Calculated properties

With r2SCAN+SOC, we obtain for the (100) surface of CaAu2Si2 (space group I4/mmm) (8.6 Å film) an electron work function of 4.22 eV. With r2SCAN, we obtain for TiSnS2Se2 (space group Imm2) a near-Fermi-level density of states (DOS, window half-width ≈ 0.4 eV) of 0.192 states/eV per atom. With HSE06, we obtain for Ge substituting for Cu in infinite-layer SrCuO2 (space group P4/mmm) (1 in 8) (remark: doubtful) a substitutional energy of -2.02 eV. Calculations on a (110) thin film of Pd₂Au₈Ag (about 8 Å thick (on the ordered crystal's own axes), with Cu for the outermost Au) with PBEsol yield a near-Fermi-level density of states (DOS, window half-width ≈ 0.2 eV) of 0.342 states/eV per atom. With rVV10, we obtain for an atomically thin sheet of orthorhombic At (space group Cmce, #64) (4 layers) an E_vac − E_CBM of 5.22 eV. Calculations on a neutral Y-on-Ra antisite in Ra2YOsO6 (space group I4/mmm) (40-atom cell) with r2SCAN+rVV10 (remark: not the ground state) yield a total magnetization of the cell of 11 μ_B and a largest atomic spin magnetic moment of 1.490 μ_B. With HSE06, we obtain for La4Ni3Sb8 (space group P-4m2) a near-Fermi-level density of states (DOS, window half-width ≈ 0.4 eV) of 0.448 states/eV per atom. Calculations on the (110) surface of Ta2S3 (space group P21/m) (5.7 Å film) with r2SCAN yield an average nearest-neighbor distance ⟨dNN⟩ of 2.431 angstrom, a vertical distance between the film's topmost and bottommost nuclei of 4.935 angstrom and a smallest interatomic separation of 2.362 angstrom. With PBEsol, we obtain for Hg substituting for Zn (Hg_Zn) in rhombohedral Cu₆Zn (space group R3̄, #148) (1 in 4) a near-Fermi-level density of states (DOS, window half-width ≈ 0.4 eV) of 0.303 states/eV per atom. With BEEF-vdW, we obtain for Ru substituting for Ir in IrNi2Zn4 (space group I4/mmm) (1 in 4) a substitutional energy of 0.62 eV. With LDA, we obtain for monoclinic ordered Hf₀.₇₅Zr₀.₂₅S₀.₅Se₁.₅ (space group Pm, #6) a theoretical lowest direct bandgap of 0.523 eV. Calculations on orthorhombic Rh₆SnPb (space group Cmmm, #65) with PET-MAD-S 1.6 (machine-learned potential) yield a Hill shear modulus of 72.91 GPa, a Young's modulus E in the Hill approximation of 194.2 GPa, a maximum zone-centre vibrational frequency of the computational cell of 220.4 cm^-1, an enthalpy of mixing ΔH_mix from the I4/mmm end members Rh₃Sn and Rh₃Pb of 3.260 meV per atom, a polycrystalline Poisson's ratio ν (Hill average) of 0.332 and a polycrystalline longitudinal elastic wave velocity vl of 4.768 km/s. With LDA, we obtain for orthorhombic MgHg₂Te₃ (space group Cmc2₁, #36) (remark: doubtful: the gap is so narrow that the bands may be inverted) an electron effective mass of 0.02 m_e. Calculations on the (110) surface of LaYPt2 (space group Amm2) (10.2 Å film) with HSE06 yield a near-Fermi-level density of states (DOS, window half-width ≈ 0.2 eV) of 0.652 states/eV per atom. Calculations on a neutral Sc vacancy in Sc3Ru3Ge2Si (space group P-62m) (27-atom cell, from the pure elements) with HSE06 (remark: doubtful: it includes the strain energy of another functional's geometry) yield an E_f of 4.35 eV. Calculations on a (101)-oriented tetragonal Zr₄CoAg surface (space group P4/mcc, #124) (4.1 Å film) with PBEsol yield a surface energy of 1.78 J/m2. Calculations on Fe substituting for Ni (Fe_Ni) in Ni3Sn-type Ni₃In (1 in 18) with PBEsol yield an a of 5.280 angstrom, a cell length c of 4.175 angstrom, a ⟨d⟩ from the doped site to its 12 NNs of 2.606 angstrom and a relative change in mean atomic volume of 0.567 %. Calculations on orthorhombic BaSiGe (space group Amm2, #38) with PET-OMAD-S (machine-learned potential) yield a cell volume per atom of 26.1 Å3/atom. With r2SCAN, we obtain for ScPd5In2 (space group I4/mmm) a near-Fermi-level density of states (DOS, window half-width ≈ 0.4 eV) of 0.308 states/eV per atom. With PBEsol, we obtain for Fe substituting for Ni (site 2 of 3) in Pd3Ni3GeSi5 (space group P4mm) (1 in 12) a near-Fermi-level density of states (DOS, window half-width ≈ 0.4 eV) of 0.267 states/eV per atom. When BN (P-6m2) is measured, the optical gap is 6.04 eV (deep-UV cryogenic micro-photoluminescence of the exciton). Calculations on BN (space group P-6m2) with HSE06 yield a theoretical bandgap energy of 5.67 eV. Calculations on As substituting for Se (As_Se) in a sheet of Th₂S₂SeH₂ (1 in 4) with r2SCAN yield an E_vac − E_VBM of 7.12 eV. Calculations on a (010) thin film of V₃W₃Cr₂ (about 8 Å thick ({110} on the underlying tetragonal axes), with Ta for the outermost V) with PBEsol (remark: doubtful) yield a near-Fermi-level density of states (DOS, window half-width ≈ 0.2 eV) of 0.845 states/eV per atom. Calculations on orthorhombic Ba₂MgAl₃Ge₄ (space group C222, #21) with r2SCAN yield a near-Fermi-level density of states (DOS, window half-width ≈ 0.4 eV) of 0.261 states/eV per atom. Calculations on Ir substituting for Ga (Ir_Ga) in hexagonal InGaO₃ (space group P6₃/mmc, #194) (1 in 6) with PBEsol yield a substitutional energy of 5.73 eV. Calculations on HgZnSSe (space group Cm) with vdW-DF-C09 yield a cell volume per atom of 24.5 Å3/atom. Calculations on tetragonal Hf₃Sc₃Ru₄Ga₂ (space group I4/mmm, #139) with LDA yield a near-Fermi-level density of states (DOS, window half-width ≈ 0.4 eV) of 0.353 states/eV per atom. Calculations on a neutral native Br interstitial (Brᵢ) in orthorhombic Li₅NBr₂ (space group Immm, #71) (40-atom cell, from the pure elements) with PBEsol yield an E_f of 0.35 eV. With PET-OMat-S (machine-learned potential), we obtain for rhombohedral Ti₄Ru (space group R3̄m, #166) (remark: without LO-TO splitting) a highest phonon wavenumber at q = 0 (without LO–TO splitting) of 257 cm^-1. With r2SCAN, we obtain for monoclinic PtIBrCl (space group C2, #5) a density of 6.082 g/cm3, an average nearest-neighbor distance ⟨dNN⟩ of 2.449 angstrom, an a of 6.565 angstrom, a b lattice parameter of 11.60 angstrom, a cell length c of 12.85 angstrom and a lattice parameter β (conventional cell) of 102.4 degrees. With r2SCAN+SOC, we obtain for neutral Zn on the La site (Zn_La) (17-fold site) in triclinic La₃Au₃Zn₈ (space group P1̄, #2) (28-atom cell) a near-Fermi-level density of states (DOS, window half-width ≈ 0.4 eV) of 0.449 states/eV per atom. With r2SCAN+SOC, we obtain for a (100)-oriented tetragonal YbRu₂Ge₂ surface (space group I4/mmm, #139) (6.3 Å film) (remark: doubtful: it includes the strain energy of another functional's geometry) a surface energy of 1.93 J/m2.